{"formula": "actinium (Ac)", "sg": "Fm-3m", "xc": "PBEsol", "atomic volume [Å^3/atom]": 42.3}
{"formula": "β-Si3N4", "sg": "P63/m", "xc": "PBE+D3(BJ)", "calculated largest eigenvalue gap in the neighborhood of the Fermi level [eV]": 4.099, "calculated energy gap between occupied and unoccupied states [eV]": 4.099, "measured": "Si3N4 (γ, spinel, Fd-3m): band gap 5.05 eV (direct)"}
{"formula": "SOD-magnesium monoxide (001) surface", "case": "3.8 Å thick film", "xc": "HSEsol", "E_vac − E_VBM [eV]": 4.60, "measured": "MgO (Fm-3m): ionisation energy 6.7 eV (MIES)"}
{"formula": "Ni3Co2Fe (110) surface", "sg": "P4mm", "case": "5.2 Å thick film", "xc": "PBEsol", "electron work function [eV]": 4.91}
{"formula": "Mo4Cr4CN7", "sg": "P3m1", "xc": "SevenNet-0 (machine-learned potential)", "formation enthalpy [eV per atom]": -0.37}
{"formula": "strontium dichloride (SrCl2)", "sg": "Pnnm", "xc": "PBEsol", "calculated electronic band gap [eV]": 5.26, "measured": "SrCl2 (Fm-3m): band gap 7.5 eV (Cl K and L2)"}
{"formula": "Ga6Sb4AsP", "sg": "Cm", "xc": "AM05", "remark": "doubtful: it includes the strain energy of another functional's geometry", "energy of mixing ΔE_mix (reference states: Ga3Sb2As and Ga3Sb2P, both in space group Imm2) [meV per atom]": 0.611}
{"formula": "Cd4ZnS2Te3", "sg": "Cm", "case": "neutral S-on-Te antisite (next to 3 Cd and 1 Zn), 30-atom cell", "xc": "PBE", "avg. 1NN radial relaxation around the defect (+ outward, − inward) [Å]": -0.227, "maximum host-atom displacement Δr_max [Å]": 0.277}
{"formula": "Ti2ZrHfO8", "sg": "I-4", "case": "neutral point defect V_Ti (site 1 of 2), 24 atoms per supercell, pure elements as reference", "xc": "PBEsol", "remark": "doubtful: it includes the strain energy of another functional's geometry", "E_f [eV]": 15.31}
{"formula": "GaTlPAs", "sg": "R3m", "case": "point defect Pb_Ga, doped with 25% lead", "xc": "PBE", "calculated energy gap between occupied and unoccupied states [eV]": 0.000}
{"formula": "GaIn2P3 (100) surface", "sg": "Imm2", "case": "4.0 Å thick film", "xc": "HSE06@PBE", "electron affinity (EA) [eV]": 3.39}
{"formula": "zinc monoselenide (ZnSe)", "case": "(110) facet, 4.0 Å thick film", "xc": "PBEsol", "mean nearest-neighbour distance [Å]": 2.364, "film thickness t from the outermost nuclear positions [Å]": 2.386, "min. internuclear distance [Å]": 2.364}
{"formula": "MgPb2Br6", "sg": "P-31m", "xc": "PET-MAD-S 1.6+D3(BJ) (machine-learned potential)", "atomic volume [Å^3/atom]": 32.0}
{"formula": "NiCu2Rh", "sg": "Pmm2", "xc": "PBE", "atomic volume [Å^3/atom]": 12.3}
{"formula": "zinc-blende InAs", "sg": "F-43m", "xc": "B3LYP", "calculated largest eigenvalue gap in the neighborhood of the Fermi level [eV]": 0.789, "calculated energy gap between occupied and unoccupied states [eV]": 0.789, "measured": "band gap 0.36 eV (sphalerite, at Γ)"}
{"formula": "Ti2HfN3", "sg": "Immm", "case": "point defect C_N (site 1 of 2), doped with 16.7% carbon", "xc": "PBE", "density of states within about 0.4 eV of the Fermi energy [states/eV per atom]": 0.373}